GGA-PBEsol gives the (11-20) surface of ScInGaN3 (P3m1) (6.3 Å film) a mean NN distance of 2.035 angstrom, a film thickness measured between the outermost atomic centers of 4.934 angstrom and a minimum atomic pair distance r_min of 1.908 angstrom. optB88-vdW gives the (11-20) hexagonal AgCo surface (P-6m2, no. 187) (t_film = 7.9 Å) (remark: doubtful: it includes the strain energy of another functional's geometry) a surface energy σ of 1.26 J/m^2. LDA gives a nanosheet of trigonal ordered HfTe0.5Se1.5 (P-3m1, no. 164) (2 layers thick) a work function Φ of 5.28 eV. LDA predicts that a nanosheet of hexagonal bismuth tellurochloride (P6_3mc, no. 186) (2 layers thick) (remark: doubtful) has an ionization energy of 7.10 eV. optB88-vdW gives the (110) tetragonal MoNb surface (I4_1/amd, no. 141) (t_film = 6.7 Å) a work function Φ of 4.76 eV. GGA-PBE gives a zinc substitutional on gallium (Zn_Ga) (10-fold site) in trigonal Au3Ga4In2 (P-3m1, no. 164) (with 6.25% zinc) an average DOS within approximately ±0.4 eV of the Fermi level of 0.327 states/eV per atom. GGA-PBE predicts that the (001) monoclinic Mg2Zn surface (C2/c, no. 15) (t_film = 7.5 Å) has an average DOS within approximately ±0.2 eV of the Fermi level of 0.449 states/eV per atom. GGA-PBEsol predicts that cubic ordered Si0.125Ge0.875 (P-43m, no. 215) has a G_Hill of 50.09 GPa, a Hill Young's modulus EH of 121.9 GPa, a mixing enthalpy (reference states: Si and Ge, both in space group Fd-3m) of 8.166 meV per atom, a ν_VRH of 0.217, an empirical-model Hv of 7.563 GPa and an aggregate compressional wave velocity VP of 5.302 km s⁻¹. WC predicts that a neutral oxygen vacancy (V_O) (next to 1 Si and 2 Sn) in orthorhombic ordered Sn0.75Si0.25O2 (Immm, no. 71) (relative to the pure elements, supercell of 36 atoms) (remark: doubtful: it includes the strain energy of another functional's geometry) has a formation energy E_f of 3.20 eV. GGA-PBE predicts that a neutral C-on-Si antisite (next to 3 Si and 1 Sn) in Si2CSn (R3m) (28-atom cell) has an average outward breathing displacement of the defect's nearest neighbours of -0.276 angstrom and a largest displacement magnitude among host-lattice atoms of 0.297 angstrom. GGA-PBEsol gives a nanosheet of BiInS3 (remark: doubtful) an ionization energy of 6.20 eV. HSE predicts that zinc-blende copper(I) chloride has a theoretical lowest direct band-gap energy E_dir of 2.434 eV. In experiments on it, the band gap is 3.4 eV (0 K). r²SCAN predicts that rock-salt zirconium nitride (Fm-3m, no. 225) has a volume per atom of 12.1 A^3/atom. As measured, it has a volume of 11.99 Å³/atom (diffraction). LDA predicts that the (010) surface of CoCuSi2 (Pmc21) (5.8 Å film) (remark: doubtful: it includes the strain energy of another functional's geometry) has a surface energy σ of 2.15 J/m^2. GGA-PBEsol predicts that a neutral vanadium vacancy (Vac_V) in orthorhombic Ge2Si2TiV (F222, no. 22) (relative to the pure elements, supercell of 36 atoms) has a formation energy E_f of 2.83 eV. GGA-PBEsol gives a nitrogen substitutional on oxygen (N_O) in tetragonal bismuth oxyselenide (I4/mmm, no. 139) (1/10 substitution) a maximum spin magnetic moment on a single atom of 0.174 μ_B.